## CsKSnCl6 (F-43m), -2.4% uniaxial strain parallel to [001]
WC results
calculated minimum direct energy gap: 2.456 eV

## ordered Sc0.6In0.4N (I4/mmm)
DFT-LDA results
ΔEf: -1.35 eV atom⁻¹

## NbTiReWS8 (Pmm2)
r2SCAN+rVV10 results
density of states within about 0.4 eV of the Fermi energy: 0.438 states/eV per atom

## PaIr3 (Pm-3m), +1.2% biaxial strain in the (001) plane
PET-MAD-S 1.6 (machine-learned potential) results
remark: without LO-TO splitting
highest Γ-point phonon frequency: 159 cm-1

## YInGa2N4 (Cm)
DFT (PBE) results
calculated VBM–CBM gap: 0.58 eV

## ordered SnS0.5Se0.5 (R-3m), under 2 GPa pressure
DFT-LDA results
volume: 23.6 Å³ per atom

## Y2Sc3InN6 (C2/m)
DFT (PBE) results
lowest zone-center optical phonon frequency (negative if imaginary): 113.5 cm-1
average electronic part of the relative permittivity: 9.767

## TaAsBr (R3m), under 1 GPa pressure
r2SCAN+rVV10 results
calculated VBM–CBM gap: 0.00 eV

## NaSrTa2O6 (Cmmm)
DFT-LDA results
volume: 12.3 Å³ per atom

## ordered Ge0.3Si0.7 (Imm2), biaxially strained by +1.6% in the (001) plane, cell otherwise fixed
DFT (PBEsol) results
remark: doubtful
strain energy per atom: 6.487 meV per atom

## YAlO3 (R32)
DFT (r2SCAN) results
ΔEf: -3.38 eV atom⁻¹
measured: YAlO3 (perovskite, Pnma): formation enthalpy -1813.4 kJ/mol, or -3.7589 eV/atom (298 K)

## MgCd2Zn2Te5 (Imm2), -1% biaxial strain parallel to (001)
DFT-LDA results
mh* (harmonic average over directions): 0.203 m_0

## K2AgFeF6 (Fm-3m), +2% strain along the [111] axis, no transverse cell relaxation
DFT (PBE) results
remark: not the ground state; doubtful
mh* (harmonic average over directions): 1.184 m_0

## I2O5 (P21/c), -1.5% biaxial strain in the (010) plane
vdW-DF-C09 results
calculated minimum direct energy gap: 2.627 eV

## tetragonal hafnium dioxide, +1.5% uniaxial strain parallel to [100]
DFT (PBE) results
lowest zone-center optical phonon frequency (negative if imaginary): -78.23 cm-1

## zinc-blende lead(II) selenide
RPBE results
volume: 42.8 Å³ per atom
measured: PbSe (Fm-3m): volume 28.45 Å³/atom (120 K, diffraction)

## CdSnO2 (Cmc2_1)
rVV10 results
calculated VBM–CBM gap: 0.27 eV

## Bi5SbSeTe8, 2D slab, strained +1% along both in-plane axes
DFT (r2SCAN) results
valence band maximum below the vacuum level: 5.50 eV

## ZrS2 (Fm-3m)
DFT-LDA results
average Fermi velocity: 3.621 10⁵ m/s

## Zr3Hf3N8 (R-3m)
HSE06@PBE results
calculated VBM–CBM gap: 1.86 eV

## IrCu2Sn (R3m), under 2.5 GPa pressure
DFT (PBEsol) results
density of states within about 0.2 eV of the Fermi energy: 0.266 states/eV per atom

## WSnS4 (P-6m2)
r2SCAN+D3(BJ) results
ΔEf: -0.53 eV atom⁻¹

## cubic gallium antimonide, +2% uniaxial strain parallel to [110]
DFT (PBE) results
volume: 30.3 Å³ per atom

## MgSnO2 (P4mm), at 2 GPa
PBEsol+U+D3(BJ) results
remark: without LO-TO splitting
highest Γ-point phonon frequency: 609 cm-1